Calculated properties

[MACE-MPA-0 (machine-learned potential)] CuTi3 (Fm-3m, #225): atomic volume = 15.7 Å³/atom; vs lab value: CuTi3 (P4/mmm): volume = 15.53 Å³/atom (diffraction)
[GGA-PBEsol] MgLi2SiSe4 (Pmn21): atomic volume = 23.3 Å³/atom